DFT results

PBEsol+DMFT predicts that CoPd2Pt4 (No. 160) has a largest lasting moment of a d shell in the paramagnet of 1.563 μB, a largest instantaneous moment of a d shell of 1.924 μB and a mass enhancement of the quasiparticles of 2.078. DFT (LDA) predicts that ZrCoNiCu (Pmmm) has an energy of formation of -0.3 eV per atom. DFT-r2SCAN predicts that KLaO2 (P63/mmc) (at 10 GPa) has a calculated band gap of 4.1 eV. DFT-r2SCAN predicts that AgCdAsS4 (No. 82) has a volume of 25 Å³ per atom. DFT-r2SCAN gives Y3InAlN5 (R3m) a density of 6.132 g/cm³, a mean distance to the nearest neighbour of 2.329 Å, a lattice constant a of 3.348 Å, a lattice constant c of 40.04 Å and a mean distance from the Y site to its 6 nearest neighbours of 2.392 Å. MACE-MPA-0 (machine-learned potential) predicts that PbB2O4 (Cccm) has a lowest optical phonon at the zone centre (negative if imaginary) of 29.95 cm⁻¹. DFT-r2SCAN predicts that tetragonal tungsten bronze K3Li2Nb5O15 (No. 127) (biaxially strained by +3% in the (110) plane) has a hole mass (harmonic mean over directions) of 2.026 m_e, an energy relative to the unstrained cell of 25.95 meV/atom and a mean in-plane stress, positive in tension of 10.31 GPa. DFT-PBEsol predicts that TaNbCo2Ag4 (No. 115) has an energy of formation of 0.3 eV per atom. DFT-HSE06 predicts that RbCrSe2 (R-3m) (on the lattice of CsCrSe2) has a largest spin moment on one atom of 3.204 μB. Experimentally, unstrained C6H14N4O6 (P21/c) has a volume of 8.95 Å³/atom (200 K, diffraction). r²SCAN+D3(BJ) gives C6H14N4O6 (No. 14) (biaxially strained by +4.5% in the (100) plane) a volume of 9 Å³ per atom. DFT-r2SCAN gives Nb5CrN6 (No. 12) (remark: not the ground state) a net moment of 0.2 μB per atom. DFT-PBEsol predicts that NbRuCoAl (No. 47) has a density of 8.525 g/cm³, a mean distance to the nearest neighbour of 2.603 Å, a lattice constant a of 3.063 Å, a lattice constant b of 4.210 Å, a lattice constant c of 4.228 Å and a mean distance from the Nb site to its 8 nearest neighbours of 2.607 Å. DFT-r2SCAN gives CrAg7 (No. 139) (remark: not the ground state; doubtful: it includes the strain energy of another functional's geometry) an energy of formation of 0.1 eV per atom. PBEsol+DMFT gives Ti3NbAl12 (No. 229) a calculated band gap of 0.0 eV. MS1 gives Ru2Co4PtGeSi4 (No. 107) a density of states within about 0.4 eV of the Fermi level of 0.399 states/eV per atom, a spin polarisation near the Fermi level of 9.21 % and a largest spin moment on one atom of 0.939 μB. PET-OMat-S (machine-learned potential) gives CrZn3 (No. 139) a shear modulus (Hill average) of 42.61 GPa, a Young's modulus (Hill average) of 106.5 GPa, an elastic constant C11 of 97.91 GPa, an elastic constant C12 of 52.09 GPa, an elastic constant C13 of 58.98 GPa and an elastic constant C33 of 101.9 GPa. PET-OMat-S (machine-learned potential) gives IrPtCuAl3 (No. 65) a lowest optical phonon at the zone centre (negative if imaginary) of 46.13 cm⁻¹. DFT (LDA) gives MnCo7 (No. 187) (remark: doubtful) a lowest optical phonon at the zone centre (negative if imaginary) of 142.7 cm⁻¹. DFT-PBEsol gives PtNi6AgAl8 (No. 65) an energy of formation of -0.6 eV per atom. DFT-r2SCAN gives CsRbK2Sr4Bi4 (No. 107) (biaxially strained by +1.6% in the (001) plane) a strain normal to the (001) plane of -1.462 %. DFT-HSE06 predicts that Zn5HgSe6 (No. 1) has a calculated band gap of 1.2 eV. r²SCAN+rVV10 predicts that Hf3Cu (P4/mmm) has a calculated band gap of 0.0 eV. DFT-PBEsol gives Na2MgHgF6 (No. 146) a volume of 14 Å³ per atom. DFT-PBEsol gives MnRuZnGa (F-43m) (spins parallel) a lattice constant a of 5.947 Å, a density of 9.193 g/cm³ and a mean distance to the nearest neighbour of 2.575 Å. DFT-PBEsol gives BaVSbO6 (P312) an energy of formation of -2.2 eV per atom. AK13 predicts that Bi2Sb2Se3Te3 (No. 166) (ordered R-3m structure with 20% unlike-atom pairs) has a mean electron mass of 0.33 electron masses. When unstrained Pd2Si (P-62m) is measured, the volume is 13.94 Å³/atom (diffraction). HISS predicts that Pd2Si (No. 189) (biaxially strained by -2% in the (11-20) plane) has a volume of 14 Å³ per atom. DFT-r2SCAN gives Ti4NbN5 (No. 139) (at the lattice parameters of Ti4CrN5) a calculated band gap of 0.0 eV. rVV10 gives C8H8N2O2 (No. 15) (under 3 GPa pressure) (remark: doubtful) a hole mass (harmonic mean over directions) of 2.661 m_e. r²SCAN+rVV10 gives GeSbTe3 (R3m) (+4.5% biaxial strain in the (0001) plane) a strain normal to the (0001) plane of -8.058 %. DFT-HSE06 gives NaScAg2Cl6 (No. 146) (under 6 GPa pressure) a calculated band gap of 4.6 eV. DFT-PBEsol predicts that TaNbZr2Ti4As4 (No. 38) has a density of states within about 0.4 eV of the Fermi level of 0.670 states/eV per atom.